DFT results

compound	space group	system	experimental value	method	remark	result
fluorite-type NiSi2	-	under 4.5 GPa	-	DFT-PBE	-	lowest Γ-point phonon frequency excluding acoustic modes (imaginary reported as negative) 314.5 cm-1
MoP	P63/mmc	+1.5% uniaxial strain along [1-100]	unstrained MoP (P-6m2): volume = 14.35 Å³/atom (diffraction)	DFT-PBE	-	mean atomic volume 14.7 Å³/atom
wurtzite MgTe	P63mc	-3% biaxial strain in the (0001) plane	unstrained MgTe (β, wurtzite, P63mc): band gap = 3.49 eV (direct)	GW (G0W0@PBE)	-	theoretical minimum direct band gap 3.654 eV
intermetallic La2PdNiAl6	P4mm, #99	-	-	DFT-PBE	-	magnetization M 0.00 μB/atom
potassium sodium gallium arsenide K2NaGaAs2	Ibam, #72	(001) biaxial strain, ε = -3%	-	PBE0@PBE	-	theoretical E_g 2.45 eV
scandium aluminum indium nitride Sc8AlInN10	P2/m, #10	-	-	DFT-HSE06	doubtful: the step to a band edge, which was taken from another method's bands, may not hold here	theoretical E_g 1.33 eV
GaAlBAs3	P3m1, #156	-	-	DFT-r2SCAN	-	bulk elastic modulus 85 GPa
platinum cadmium selenide Pt3CdSe4	-	2D sheet	-	DFT-PBE	doubtful	electron affinity (EA) 5.15 eV
intermetallic W5Mo2	Fmmm, #69	-	-	DFT-PBE	-	bulk elastic modulus 291 GPa
tetragonal PbTiO3	P4mm	-	-	GW (G0W0@LDA)	-	theoretical minimum direct band gap 3.767 eV
rubidium gold antimonide Rb5AuSb2	R-3m, #166	at the lattice parameters of K5AuSb2	-	HSE06@PBE	-	theoretical E_g 1.57 eV
WGeSi	I4mm	+2% biaxial strain in the (001) plane	-	PET-OMat-S (machine-learned potential)	-	mean atomic volume 15.0 Å³/atom